{"compound": "CaAl2SiGeO8", "space_group": "P3", "method": "RPA@r2SCAN", "formation enthalpy [eV per atom]": -3.0}
{"compound": "Rh2In2Sn", "space_group": "P-3m1", "system": "+1.5% biaxial strain in the (0001) plane", "method": "SevenNet-l3i5 (machine-learned potential)", "E(ε) − E(0) [meV atom⁻¹]": 3.934, "direction-averaged in-plane stress σ_ip (positive for tension) [GPa]": 2.098}
{"compound": "Pd7Ir", "space_group": "Fm-3m", "method": "DFT (PBEsol)", "min. optical phonon freq. at Γ (imag. as negative) [1/cm]": 104.4}
{"compound": "Al2BP3", "space_group": "I-4m2", "method": "PET-OMAD-S (machine-learned potential)", "elastic tensor component C44 [GPa]": 65.56, "Poisson's ratio (Hill)": 0.271, "theoretical Vickers hardness (H_v, empirical model) [GPa]": 8.250, "isotropic aggregate V_P [km/s]": 8.286, "v_t (polycrystal) [km/s]": 4.642, "elastic-constant Debye temperature T_D [K]": 595.8}
{"compound": "mercury(II) oxide (HgO)", "space_group": "R3m", "method": "hybrid DFT (HSE06)", "computed band-gap energy [eV]": 0.0, "observed": "HgO (Pnma): band gap 2.2 eV"}
{"compound": "Sr3Sc2O6", "space_group": "I4/mmm", "system": "(001) in-plane biaxial strain of -1.2%", "method": "DFT (PBEsol)", "min. optical phonon freq. at Γ (imag. as negative) [1/cm]": 70.76, "direction-averaged optical dielectric constant": 4.106, "orientationally averaged refractive index in the long-wavelength limit": 2.026, "birefringence Δn (n_e − n_o)": -0.017}
{"compound": "Ba5SrTe2Se4", "space_group": "C2/m", "method": "r2SCAN+D4", "remark": "doubtful: it includes the strain energy of another functional's geometry", "formation enthalpy [eV per atom]": -2.3}
{"compound": "stannite Cu2MnSnS4", "space_group": "I-42m", "system": "+1% biaxial strain in the (110) plane", "method": "hybrid DFT (HSE06)", "computed band-gap energy [eV]": 1.2, "observed": "unstrained Cu2MnSnS4 (stannite, I-42m): band gap 1.59 eV (direct)"}
{"compound": "Li3NbO4", "space_group": "C2/m", "method": "HISS", "V/N [Å^3/atom]": 9, "observed": "volume 9.48 Å³/atom (300 K, diffraction)"}
{"compound": "AgGaSiSe4", "space_group": "I-4", "method": "hybrid DFT (HSE06)", "computed minimum vertical band gap [eV]": 2.905}
{"compound": "Ga3AlSbP3", "space_group": "Pm", "method": "hybrid DFT (HSE06)", "computed minimum vertical band gap [eV]": 0.992, "hole conductivity effective mass (directional harmonic mean) [m_e]": 0.217}
{"compound": "NbMo5", "space_group": "Cmmm", "system": "using the VMo5 cell parameters", "method": "hybrid DFT (HSE06)", "remark": "doubtful: the k-mesh, or the interpolation on it, may be too coarse", "density of states within about 0.2 eV of the Fermi energy [states/eV per atom]": 0.432}
{"compound": "Mg2RuGa3", "space_group": "R-3m", "system": "(0001) in-plane biaxial strain of -2%", "method": "hybrid DFT (HSE06)", "min. optical phonon freq. at Γ (imag. as negative) [1/cm]": 57.45}
{"compound": "barium nickelate (BaNiO3)", "space_group": "P6_3mc", "method": "hybrid DFT (HSE06)", "computed band-gap energy [eV]": 3.2}
{"compound": "W2InGaO8", "space_group": "Imm2", "system": "under 4.5 GPa", "method": "DFT (r2SCAN)", "remark": "without LO-TO splitting", "highest-frequency Γ mode without LO–TO splitting [1/cm]": 794}
{"compound": "TaMoS3Te", "space_group": "P3m1", "system": "(0001) in-plane biaxial strain of +2%", "method": "HSE06+D3(BJ)", "net spin moment [μB/atom]": 0.1}
{"compound": "ScV2N2", "space_group": "Immm", "method": "DFT (PBEsol)", "min. optical phonon freq. at Γ (imag. as negative) [1/cm]": 225.3, "EPC constant λ": 0.378, "electron MFP at room temperature [nm]": 6.675}
{"compound": "W3Mo5", "space_group": "P-4m2", "system": "using the Ta3Mo5 cell parameters", "method": "HISS", "remark": "doubtful: the average over energy may be far from the value at the Fermi level itself, and can even change the other way", "density of states within about 0.2 eV of the Fermi energy [states/eV per atom]": 0.328}
{"compound": "PdS2Cl6", "space_group": "P-1", "system": "under 4 GPa", "method": "HSE12", "computed minimum vertical band gap [eV]": 3.179}
{"compound": "matlockite-type BaFCl", "method": "DFT (r2SCAN)", "a [angstrom]": 4.405, "c lattice constant [angstrom]": 7.239, "density [g/cm3]": 4.534, "average nearest-neighbor distance [angstrom]": 2.843, "shortest center-to-vertex distance in the Cl coordination polyhedron [angstrom]": 3.226, "d_max from Cl to its first coordination shell [angstrom]": 3.360, "observed": "a = 4.394 Å, density 4.51 g/cm³ (tetragonal, 291 K)"}
{"compound": "Co6CuRuAl4", "space_group": "I4mm", "method": "DFT (r2SCAN)", "remark": "doubtful: it relaxed to a cell whose proportions differ from the given one's by over 8%", "formation enthalpy [eV per atom]": -0.2}
{"compound": "Mg2Pb2SSe3", "space_group": "P3m1", "method": "DFT (r2SCAN)", "hole conductivity effective mass (directional harmonic mean) [m_e]": 1.070}
{"compound": "NiAuTe", "space_group": "F-43m", "system": "using the NiCuTe cell parameters", "method": "DFT (r2SCAN)", "net spin moment [μB/atom]": 0.0}
{"compound": "Tl3In2Cl2Br3", "space_group": "Cm", "method": "DFT (PBEsol)", "computed minimum vertical band gap [eV]": 1.411}